DFT results

Rb2Na2PBr (P4mm) was studied in HSE06@PBE, where its calculated band gap equals 0.84 eV.
CrSe2 (P63/mmc) (+2% biaxial strain in the (0001) plane) was studied in rVV10, where its atomic volume equals 20.0 Å^3/atom.
Within DFT (PBEsol), SiO2 (Ima2) is found to have an atomic volume of 18.2 Å^3/atom. Measurements on SiO2 (P3221) find a volume of 12.56 Å³/atom (diffraction).
Within MACE-MPA-0 (machine-learned potential), Sn₃N₄ (tin nitride) (I-43d, No. 220) is found to have a Hill-averaged shear modulus G_H of 39.65 GPa, a Young's modulus (Voigt–Reuss–Hill average) of 106.3 GPa, a stiffness matrix element C11 of 136.0 GPa, a stiffness matrix element C12 of 98.89 GPa, a stiffness matrix element C44 of 65.50 GPa and a ν_H of 0.341. Experiment gives Sn3N4 (γ, spinel, Fd-3m) a shear modulus of 64 GPa (nanoindentation).
Within PBE+D3(BJ), InS (C2/m) is found to have a formation energy per atom of -0.61 eV/atom. In experiments on InS (Pnnm), the formation enthalpy is -133.9 kJ/mol (298 K).
Mg₂ZnO₃ (P-3m1, No. 164) (uniaxially strained by -2.4% along [0001]) was studied in PBE0, where its calculated smallest valence-to-conduction band gap at the same k-point equals 5.692 eV.
Within RPBE, fluorite-type PtAl2 (Fm-3m) is found to have an atomic volume of 18.0 Å^3/atom. Measurements on PtAl2 (Fm-3m) find a volume of 17.20 Å³/atom (diffraction).
Within DFT (PBEsol), Na₂ZnSnO₄ (P-1, No. 2) is found to have a formation energy per atom of -1.71 eV/atom.
antiperovskite Ca₃SnO was studied in r2SCAN+rVV10, where its atomic volume equals 22.3 Å^3/atom. In experiments on it, the volume is 22.59 Å³/atom (diffraction).
Within DFT-LDA, Ti₃CN₂ (P-3m1, No. 164) (ε_biax = +1.5% in the (0001) plane) is found to have an atomic volume of 9.5 Å^3/atom.
Within rigid-ion Morse (force field), Mn₂CoO₃ (Immm, No. 71) (ε_biax = -2.4% in the (001) plane) is found to have an E_strained − E_unstrained of 10.77 meV/atom and a mean biaxial stress (tension positive) of -7.065 GPa.
bcc iron (ε_biax = +2% in the (001) plane) was studied in DFT (PBE), where its atomic volume equals 11.6 Å^3/atom. In the lab, unstrained Fe (Im-3m) shows a volume of 11.73 Å³/atom (diffraction).
Al2GaP2As (P3m1) was studied in GW (G0W0@PBE), where its calculated band gap equals 1.80 eV.
ZnSnSe₂ (Imma, No. 74) was studied in rev-vdW-DF2, where its crystal density equals 5.288 g cm⁻³, its average nearest-neighbor distance equals 2.631 Å, its lattice parameter a equals 7.193 Å, its b-axis lattice constant equals 7.241 Å, its cell parameter along the c axis equals 8.248 Å and its average nearest-neighbor distance at the 4-coordinate Se site equals 2.718 Å.
Al₂Cu (P-3m1, No. 164) (ε_biax = +2% in the (0001) plane) was studied in DFT (PBE) (remark: doubtful), where its mean carrier speed at the Fermi energy equals 9.927 10⁵ m/s.
Within DFT (PBEsol), TiHfO4 (Cmmm) (-0.8% biaxial strain in the (001) plane) is found to have a lattice parameter a of 6.569 Å, a b-axis lattice constant of 6.623 Å, a cell parameter along the c axis of 3.109 Å, a crystal density of 7.128 g cm⁻³, an average nearest-neighbor distance of 1.974 Å and a shortest O nearest-neighbour distance of 1.939 Å. When unstrained TiHfO4 (Pbcn) is measured, the density is 7.21 g/cm³.